Calculated properties

We ran PBE on RbNa3O12 (I-42m) and found that its volume is 14.5 Å³/atom.
When the CoNi2Al3 (10-10) surface (P-3m1) (t_film = 14.0 Å) is calculated with r²SCAN+rVV10, the density of states within about 0.2 eV of the Fermi level is 0.592 states/eV per atom.
We ran PBE on Cs4Au7Sn2 (R-3m) and found that its density of states within about 0.4 eV of the Fermi level is 0.239 states/eV per atom.
When a neutral I interstitial in matlockite-type BaFI (P4/nmm) (24-atom cell, from the pure elements) is calculated with PBEsol, the defect formation energy is 2.79 eV.
We ran PBEsol on the Co2PtNi2 (11-20) surface (R3m) (t_film = 6.4 Å) and found that its net moment is 1.08 μB/atom.
When a neutral vacancy on the oxygen sublattice in α-tin monoxide (P4/nmm) ((001)-oriented, in-plane biaxial strain of +0.5%, supercell size 32 atoms) is calculated with vdW-DF-cx, the density of states within about 0.4 eV of the Fermi level is 0.053 states/eV per atom.
When a substitutional carbon impurity at the nitrogen site (site 3 of 8) in GeSi2N4 (Pm) (site fraction 1/16) is calculated with PBEsol, the lattice constant a is 7.753 Å, the lattice constant b is 2.982 Å, the lattice constant c is 7.822 Å, the mean distance from the doped site to its 3 nearest neighbours is 1.830 Å and the change in volume per atom is 1.118 %.
When NaLi2Cu3Cl6 (P31m) is calculated with LDA, the mean electron mass is 0.31 m_e.
When the CsCl-type ScAl (110) surface (t_film = 16.6 Å) is calculated with r2SCAN, the density of states within about 0.2 eV of the Fermi level is 0.492 states/eV per atom.
When Ag2Bi2TeSCl4 (Amm2) is calculated with PBEsol0, the calculated band gap is 2.89 eV.
We ran LAK on a sheet of WMoTe3S (remark: doubtful: it includes the strain energy of another functional's geometry) and found that its energy of formation is -0.25 eV/atom.
We ran PBEsol on the (010) surface of SnSi2CGe2 (Imm2) (3.8 Å film) and found that its work function is 4.57 eV.
When the L12 Pt3Zn (111) surface (Pm-3m) (t_film = 4.5 Å) is calculated with MACE-MPA-0 (machine-learned potential), the surface energy is 1.46 J/m2.
When a (10-10)-oriented surface of Ca2NH (calcium nitride hydride) (P-3m1) (t_film = 6.0 Å) is calculated with PBEsol, the ionization energy is 3.56 eV.
We ran PBE on a neutral Ta-on-Nb antisite in Ta2NbC3 (P-3m1) (24-atom cell) and found that its density of states within about 0.4 eV of the Fermi level is 0.299 states/eV per atom.
When a substitutional bromine impurity at the sulfur site in Hf2SSe3 (P3m1) (site fraction 1/4) is calculated with PBE+D3(BJ), the lattice constant a is 3.686 Å, the lattice constant c is 12.16 Å, the mean distance from the doped site to its 3 nearest neighbours is 2.787 Å and the change in volume per atom is 0.887 %.
We ran PBEsol on Bi2O2Se (bismuth oxyselenide) (I4/mmm) and found that its lattice constant a is 3.873 Å, its lattice constant c is 12.15 Å, its density is 9.634 g/cm³, its mean distance to the nearest neighbour is 2.503 Å and its mean distance from Se to its 20 nearest neighbours is 3.521 Å. As measured, it has a = 3.88, c = 12.16 Å (tetragonal layered).
We ran PBEsol on the MoRuGe2 (100) surface (P21) (t_film = 9.8 Å) and found that its density of states within about 0.2 eV of the Fermi level is 0.781 states/eV per atom.
When LaFe2Ge2 (I4/mmm) is calculated with PBEsol, the volume is 16.7 Å³/atom.
We ran HSE06@PBE on GaAl5As6 (Pm) and found that its calculated band gap is 2.07 eV.
We ran PBEsol on a neutral vacancy on the copper sublattice (site 6 of 6) in Ag7Cu6Al (Pm) (28-site supercell, all Δμ = 0 relative to the elemental phases) and found that its defect formation energy is 0.78 eV.
When the (111) surface of PbF2 (Fm-3m) (3.5 Å film) is calculated with rSCAN, the electron affinity is 3.23 eV.
We ran PET-OMAD-S (machine-learned potential) on a substitutional indium impurity at the iridium site in TiIrO4 (Cmmm) (site fraction 1/4) and found that its substitution energy is -1.70 eV.
We ran PBE on a (100)-oriented surface of nadorite (PbSbO2Cl) (t_film = 8.5 Å) and found that its electron affinity is 4.41 eV.